Computed values

We ran DFT-r2SCAN on cubic strontium gallate (#227) (on the lattice of SrSc2O4) (remark: without LO-TO splitting) and found that its ω_max(Γ) is 620 cm^-1.
We ran DFT-r2SCAN on P4Se3O4 (Amm2) and found that its calculated Eg is 0.0 eV.
We ran DFT-r2SCAN on cubic MgRh₂In (#225) and found that its electron-phonon coupling constant λ is 0.093 and its conduction-electron mean free path at 300 K is 34.88 nm.
We ran HSEsol on tetragonal ScV₃Ru₄ (#123) and found that its cell volume per atom is 13 Å3/atom.
We ran MACE-MPA-0 (machine-learned potential) on ZrWMo2 (Fm-3m) (remark: without LO-TO splitting) and found that its ω_max(Γ) is 212 cm^-1.
We ran SevenNet-l3i5 (machine-learned potential) on rhombohedral In₂Al₃P₄Sb (#160) (remark: without LO-TO splitting) and found that its ω_max(Γ) is 406 cm^-1.
We ran PET-OMAD-S (machine-learned potential) on tetragonal Sr₂SeTe (#123) and found that its cell volume per atom is 33 Å3/atom.
We ran SOGGA on hexagonal CsKPdGe₂ (#187) (+2% biaxial strain in the (10-10) plane, other dimensions held) and found that its frequency of the lowest Γ-point optical mode (negative values denote imaginary frequencies) is 24.87 cm^-1.
We ran PET-OMAD-S+D3(BJ) (machine-learned potential) on tetragonal Li₂TlGaTe₄ (#82) and found that its elastic modulus C44 is 14.63 GPa, its νH is 0.345, its longitudinal sound velocity vl (polycrystalline) is 2.833 km s⁻¹, its polycrystalline transverse sound velocity is 1.377 km s⁻¹ and its Debye temperature (elastic) is 148.8 K.
We ran DFT (LDA) on tetragonal Mg₂Sc₂Ni (#139) (+1% biaxial strain in the (001) plane) and found that its electronic density of states near the Fermi level (within about 0.2 eV) is 0.546 states/eV per atom, its E_strain is 1.139 meV per atom and its mean biaxial stress (tension positive) is 1.137 GPa.
We ran DFT-HSE06 on antiperovskite Sc3InN (Pm-3m) (remark: without LO-TO splitting) and found that its ω_max(Γ) is 478 cm^-1.
When monoclinic CsRbK₂I₄ (#10) is calculated with DFT-PBEsol (remark: without LO-TO splitting), the ω_max(Γ) is 112 cm^-1.
We ran DFT-r2SCAN on tetragonal Ga₂AlBSb₄ (#111) (remark: without LO-TO splitting) and found that its ω_max(Γ) is 470 cm^-1.
When cubic Ba₃CaSe₄ (#221) is calculated with DFT-PBEsol, the conduction-band effective mass is 0.40 m_e.
We ran PBEsol+DMFT on tetragonal FePt₂Sb (#139) and found that its largest screened d-shell local moment in the paramagnetic phase is 2.518 Bohr magnetons and its largest instantaneous d-electron local moment is 2.693 Bohr magnetons.
When orthorhombic Fe₂Co (#65) is calculated with DFT-r2SCAN (remark: without LO-TO splitting), the ω_max(Γ) is 326 cm^-1.
We ran r2SCAN+SOC on cubic Ta₃Ru (#225) and found that its calculated Eg is 0.0 eV.
When tetragonal NdRuSi₃ (#107) is calculated with DFT-r2SCAN, the frequency of the lowest Γ-point optical mode (negative values denote imaginary frequencies) is 129.7 cm^-1.
When ilmenite-type zinc tin trioxide (#148) (+3% biaxial strain in the (0001) plane, other dimensions held) is calculated with DD-r2SCANH, the calculated Eg is 3.8 eV. In experiments on unstrained ZnSnO3 (R-3), the optical gap is 3.7 eV (at an unstated temperature, by optical absorption).
We ran PET-OMAD-S (machine-learned potential) on tetragonal Cd₃Pt₄Al (#139) and found that its frequency of the lowest Γ-point optical mode (negative values denote imaginary frequencies) is 66.08 cm^-1.
We ran PET-OMat-S (machine-learned potential) on tetragonal LaZrGe (#129) and found that its formation enthalpy is -0.7 eV per atom.
When tetragonal Cu₂ZnHfSe₄ (#121) is calculated with DFT (LDA) (remark: doubtful: it includes the strain energy of another functional's geometry), the formation enthalpy is -0.6 eV per atom.
We ran PET-OMAD-S (machine-learned potential) on chalcopyrite-type BeSiP₂ and found that its elastic modulus C44 is 78.41 GPa, its maximum zone-centre vibrational frequency of the computational cell is 601.4 cm^-1, its νH is 0.227, its longitudinal sound velocity vl (polycrystalline) is 8.421 km s⁻¹, its polycrystalline transverse sound velocity is 5.006 km s⁻¹ and its Debye temperature (elastic) is 648.3 K.
When Ti3TaNi2 (Fmm2) (on the lattice of Zr3TaNi2) is calculated with DFT (LDA), the calculated Eg is 0.0 eV.
We ran DFT-HSE06 on orthorhombic BaSi₆N₈O (#44) and found that its calculated Eg is 5.6 eV.
When CaGeO3 (Cmcm) is calculated with LMBJ, the calculated direct gap Eg,dir is 4.845 eV.
We ran BEEF-vdW on monoclinic ScTeBr (#12) and found that its calculated direct gap Eg,dir is 1.818 eV.
When rhombohedral discandium trisulfide (#167) (+1.6% biaxial strain in the (11-20) plane) is calculated with DFT-HSE06, the calculated Eg is 2.5 eV. Experiment gives unstrained Sc2S3 (Fddd) a band gap of 2.53 eV (powder, diffuse reflection spectroscopy).
When orthorhombic MgSnPAs (#24) is calculated with rMS-RPBEl (remark: doubtful: it includes the strain energy of another functional's geometry), the formation enthalpy is -0.3 eV per atom.
We ran DFT (LDA) on cubic RhAu₃ (#221) and found that its cell volume per atom is 16 Å3/atom.
We ran DFT-PBEsol on orthorhombic TaWCN (#25) (remark: doubtful) and found that its electron-phonon coupling constant λ is 0.093 and its conduction-electron mean free path at 300 K is 36.16 nm.
When HfNbBN (R3m) is calculated with DFT (LDA), the product of resistivity and electron mean free path in the ab plane is 10.79 10⁻¹⁶ Ω m² and the c-axis resistivity–mean free path product is 9.795 10⁻¹⁶ Ω m².